Simulation summary

[DFT (PBEsol)] CaLa2Hg3 (P4/mmm, #123): DOS within ~0.2 eV of E_F = 0.985 states/eV per atom
[MACE-MPA-0 (machine-learned potential)] Si2SeS2 (Cc, #9): formation energy per atom = -0.31 eV atom⁻¹
[DFT (PBEsol)] RbCdClBr2 (P21/m, #11): softest optical mode frequency at q = 0 (negative if unstable) = 36.91 1/cm, mean electronic dielectric constant ε_∞ = 3.352, n_avg (long-wavelength limit, mean over directions) = 1.831
[SCAN+rVV10] Hf2TiAl (Fm-3m, #225): DOS within ~0.2 eV of E_F = 0.823 states/eV per atom, average v_F = 3.209 10⁵ m/s, spin polarization near E_F = -34.46 %, highest spin moment of any atom = 1.395 μ_B
[DFT (PBEsol)] NiCuTe (F-43m, #216): DOS within ~0.2 eV of E_F = 0.505 states/eV per atom, average v_F = 6.089 10⁵ m/s, G_H = 22.66 GPa, E_VRH = 63.95 GPa, second-order elastic constant C11 = 141.2 GPa, second-order elastic constant C12 = 108.7 GPa
[GAM] MoSi2-type Ti2Pd: mean atomic volume = 16.4 Å³/atom [experiment: volume 16.00 Å³/atom (diffraction)]
[r2SCAN meta-GGA] Tl2AgIrCl6 (P-3m1, #164): calculated minimum vertical band gap = 2.292 eV
[r2SCAN meta-GGA] B2 NiMn (Pm-3m, #221), uniaxial strain ∥ [001]: +4.5%: net spin moment = 2.35 μB per atom
[HSE06 hybrid DFT] NbPt2 (Immm), +3% uniaxial strain along [010] (remark: without LO-TO splitting): highest optical phonon frequency at Γ = 190 1/cm
[r2SCAN meta-GGA] SrCaHf2O6 (Pmc21): softest optical mode frequency at q = 0 (negative if unstable) = 87.77 1/cm, mean electronic dielectric constant ε_∞ = 4.085, n_avg (long-wavelength limit, mean over directions) = 2.021
[PBEsol+SOC] cubic perovskite SrFeO3 (Pm-3m, #221): DOS within ~0.2 eV of E_F = 0.227 states/eV per atom, highest spin moment of any atom = 2.841 μ_B, largest orbital moment magnitude on any atom = 0.024 μ_B [experiment: ordered moment 2.7 μB (cubic perovskite, for Fe, spiral order, near-stoichiometric oxygen)]
[SOGGA] In3AlAs4 (R3m), +2.4% uniaxial strain along [11-20]: mean atomic volume = 26.8 Å³/atom